DFT results

ZnCa3 (Pnma), (100) surface plane, 3.9 Å thick | DFT-LDA | average DOS within approximately ±0.2 eV of the Fermi level 0.733 states/eV per atom
cobalt phosphoselenide (P21/c) | r2SCAN+rVV10 | enthalpy of formation -0.51 eV/atom
silver thioarsenate (I-42m) | r2SCAN meta-GGA | enthalpy of formation -0.16 eV/atom
AlB2-type titanium diboride, lead substituting for titanium, Pb doping level: 5.56% | mBEEF | average DOS within approximately ±0.4 eV of the Fermi level 0.174 states/eV per atom
Hf6Zr2CN7 (Pmmm), neutral Hf vacancy (site 1 of 4), 32-atom cell | r2SCAN+SOC | average DOS within approximately ±0.4 eV of the Fermi level 0.241 states/eV per atom
H2Cu3O2F4 (P21/c), nitrogen substituting for oxygen, sublattice concentration 1/8 | DFT (PBEsol) (remark: not the ground state) | net spin magnetic moment per cell 9 Bohr magnetons | largest local spin magnetic moment μ_spin 0.695 Bohr magnetons
UGe3 (Pm-3m) | PET-MAD-S 1.6 (machine-learned potential) | average volume per atom 18.2 Å³ per atom [experimental value: volume = 18.60 Å³/atom (diffraction)]
Y2CF2, thin (11-20)-oriented layer, film thickness ~7 Å, plane indexed on the ordered lattice | optB88-vdW | electron affinity 2.18 eV
Al2In3P4Sb (R3m), (11-20) surface plane, 6.2 Å thick | DFT-LDA | electron affinity 4.95 eV
BeLi2SiSe4 (I-4), zinc substituting for lithium (site 1 of 2), Zn doping level: 10% | DFT (PBEsol) | calculated widest gap in the density of states around EF 2.491 eV | calculated gap between the highest occupied and lowest unoccupied levels 0.000 eV
Zn2AgPd6 (Fmmm) | PET-OMAD-S (machine-learned potential) | average volume per atom 14.4 Å³ per atom
Al2Au4ScMg (R-3m), neutral gold vacancy defect (next to 4 Al, 6 Au, 1 Mg and 3 Sc), pure-element reservoirs, 32-atom supercell | WC (remark: doubtful: it includes the strain energy of another functional's geometry) | formation energy 1.27 eV
eta-Cr3Nb3C, tantalum substituting for niobium, sublattice concentration 1/12 | r2SCAN meta-GGA (remark: doubtful: the average over energy may be far from the value at the Fermi level itself, and can even change the other way) | average DOS within approximately ±0.4 eV of the Fermi level 0.674 states/eV per atom
ScTeS (Cmcm), neutral tellurium antisite on the scandium site, 36-atom host supercell | HSE06 hybrid DFT | average DOS within approximately ±0.4 eV of the Fermi level 0.143 states/eV per atom
GaIn2PAs2 (P3m1), neutral gallium vacancy defect (next to 3 As and 1 P), pure-element reservoirs, 48-atom supercell | r2SCAN+D3(BJ) | formation energy 3.84 eV
GaZn2Ag (P4/mmm), copper substituting for zinc, sublattice concentration 1/16 | BEEF-vdW (remark: doubtful: the k-mesh, or the interpolation on it, may be too coarse) | average DOS within approximately ±0.4 eV of the Fermi level 0.262 states/eV per atom